AuSbTe (C2/c) was studied in rMS-RPBEl, where its calculated minimum direct energy gap equals 0.594 eV.

Within GW (G0W0@PBE), a sheet of ordered GeSe0.5Te0.5 is found to have a calculated minimum direct energy gap of 0.890 eV.

SnS (P21/m) (-1.5% biaxial strain in the (010) plane) was studied in HSE, where its calculated minimum direct energy gap equals 1.193 eV, its strain-induced change in total energy equals 1.474 meV atom⁻¹ and its mean in-plane normal stress in the tension-positive convention equals -0.698 GPa. In experiments on unstrained SnS (orthorhombic puckered-layer (Pmcn), Pnma), the smallest direct gap is 1.28 eV (300 K, polarized reflection/transmission).

Within RS-DDH, C6H8N2O2 (P21/c) is found to have a calculated minimum direct energy gap of 4.569 eV.

Within GGA-PBEsol, Cd4ZnS4Se (R3m) is found to have a calculated minimum direct energy gap of 1.010 eV.

4H-ZnS (P63mc) (strained +1.8% in shear between [0001] and [1-100]) was studied in r²SCAN, where its calculated minimum direct energy gap equals 2.732 eV. Experimentally, unstrained ZnS (4H, P63mc) has a band gap of 3.85 eV.

Within HSE, Sr3Al3Ge2TaO14 (P321) (lattice parameters set to Sr3Ga3Ge2TaO14 values) is found to have a calculated minimum direct energy gap of 5.758 eV.

InCuTiCl6 (P312) (+1.5% biaxial strain parallel to (0001)) was studied in WC, where its calculated minimum direct energy gap equals 0.506 eV.